Calculated properties

monoclinic B2InN2Sb (space group Cm, monoclinic), 3 GPa / PET-MAD-S 1.6 (machine-learned potential) (remark: doubtful: it relaxed to a cell whose proportions differ from the given one's by over 8%) / atomic volume 15.2 Å³ per atom
cubic ordered Mg0.5Cd0.5Al2O4 (space group F-43m, cubic) / GGA-PBEsol / atomic volume 10.1 Å³ per atom
Rb2AgCrF6 (space group Fm-3m), -3% uniaxial strain along [110] / SevenNet-0 (machine-learned potential) / atomic volume 17.0 Å³ per atom
orthorhombic CGe2Si5Sn2 (space group Imm2, orthorhombic), 1.5 GPa / PET-MAD-S 1.6 (machine-learned potential) / atomic volume 20.5 Å³ per atom
orthorhombic EuNiY2 (space group Pnma, orthorhombic) / PBE+U / atomic volume 28.3 Å³ per atom
orthorhombic ordered Ge0.5Si0.5O2 (space group Cmmm, orthorhombic), under biaxial strain of -0.5% in the (100) plane / GGA-PBE / atomic volume 8.8 Å³ per atom
rock-salt gallium(III) arsenide (space group Fm-3m, cubic) / DFT-LDA / atomic volume 18.3 Å³ per atom; vs measured: GaAs (F-43m): volume = 22.59 Å³/atom (diffraction)
trigonal As2AuCo (space group P-3m1, trigonal), under biaxial strain of -1.5% in the (10-10) plane / GGA-PBE / atomic volume 16.9 Å³ per atom
Al4ISe2S (space group Cm) / GGA-PBE / atomic volume 31.3 Å³ per atom
trigonal O6ScTi2Y (space group P3m1, trigonal) / r2SCAN meta-GGA / atomic volume 11.2 Å³ per atom
orthorhombic ordered Ca0.5Sr0.5TiO3 (space group Amm2, orthorhombic) / DFT-LDA / atomic volume 11.3 Å³ per atom
tetragonal Al7NiPt2Ru4 (space group P4mm, tetragonal), 2 GPa / r2SCAN meta-GGA / atomic volume 13.2 Å³ per atom